Calculated properties

monoclinic CaCdMg₂Se₄ in Cm by SevenNet-0 (machine-learned potential) => incompressibility 41 GPa
rhombohedral SnCaO₃ in R3m, under an applied pressure of 4 GPa by PBE => calculated band gap 2.09 eV [measured: SnCaO3 (perovskite, Pnma) at ambient pressure: optical gap = 4.44 eV]
trigonal MoWSTe₃ in P3m1, +2.4% strain applied along the [1-100] axis by rVV10 => cell parameter a 3.558 angstrom, cell parameter along the c axis 13.70 angstrom, crystallographic density Dx 7.794 g/cm3, mean nearest-neighbor separation 2.667 angstrom, d_min(Te–first shell) 2.750 angstrom, distance from Te to its farthest first-shell neighbor 2.786 angstrom
monoclinic Zn₃MgS₄ in Pm, Pm ordering, 42% unlike pairs by PBEsol => atomic volume 20.0 Å³ per atom
rhombohedral ZnHg₇Se₃Te₅ in R3m, (0001) biaxial strain, ε = +0.75% by PBEsol => out-of-plane strain normal to (0001) -0.609 %
YInSi2O7 in C2, -2% uniaxial strain along [001] by PBE => electron band mass 0.47 mₑ
orthorhombic CrWO₆ in Amm2 by SCAN => calculated direct band gap 1.821 eV
monoclinic InS in C2/m, under biaxial strain of +1% in the (001) plane, other dimensions fixed by r2SCAN0 => calculated direct band gap 2.892 eV [measured: unstrained InS (orthorhombic, Pnnm): smallest direct gap = 2.58 eV (single crystal, 10 K, optical absorption)]
trigonal Al₃As₂Sb in P3m1 by r2SCAN => atomic volume 25.0 Å³ per atom
pyrite-type MgF₂ by PBE0 => calculated direct band gap 9.774 eV [measured: MgF2 (P42/mnm): band gap = 12.2 eV]
tetragonal Sn₂HfO₆ in I4/mmm by PBE => calculated direct band gap 0.991 eV
tetragonal InAl in P4/mmm, +3% strain applied along the [001] axis by PBE (remark: doubtful) => strain energy per atom 3.166 meV/atom
GaAlSb2 in Pm, -1.6% uniaxial strain along [010] by PBEsol => mh* (harmonic average over directions) 0.082 mₑ, strain energy per atom 1.966 meV/atom, uniaxial tensile stress (negative in compression) -1.335 GPa
stishovite (SiO2) in P42/mnm by r2SCAN+D3(BJ) (remark: doubtful: it includes the strain energy of another functional's geometry) => E − E(Cc) 74.87 meV/atom
trigonal AlAuCo in P3m1 by SevenNet-0 (machine-learned potential) => atomic volume 14.4 Å³ per atom
tetragonal InScN₂ in P4/mmm by r2SCAN => static dielectric constant κ 51.7
hexagonal Al₃Ta₃C₅ in P6₃/mmc by SevenNet-0 (machine-learned potential) => incompressibility 209 GPa
cubic Ga₄C in Pm-3m by LDA => formation enthalpy 0.69 eV per atom
tetragonal MnSr₂S₄ in I4/mmm, (001) biaxial strain, ε = +3.6% by PW91 => total magnetic moment per atom 0.48 μB/atom
trigonal MoSeS in P-3m1, under biaxial strain of +3.6% in the (0001) plane, other dimensions fixed by PET-MAD-S 1.6+D3(BJ) (machine-learned potential) => strain energy per atom 31.31 meV/atom, average in-plane normal stress (+ tensile, − compressive) 6.867 GPa
WMoS2Se2 in P-6m2, +1% biaxial strain in the (0001) plane by PBE+D3(BJ) => cell parameter a 3.243 angstrom, cell parameter along the c axis 12.41 angstrom, crystallographic density Dx 7.373 g/cm3, mean nearest-neighbor separation 2.474 angstrom, d_min(S–first shell) 2.427 angstrom, distance from S to its farthest first-shell neighbor 2.427 angstrom
rhombohedral TiMnO₃ in R3c by PBE+U => total magnetic moment per atom 0.00 μB/atom
hexagonal Pb₂Ca in P6₃/mmc by MACE-MPA-0 (machine-learned potential) (remark: doubtful) => formation enthalpy -0.29 eV per atom
trigonal ZnMg₂O₃ in P-3m1 by r2SCAN => atomic volume 9.4 Å³ per atom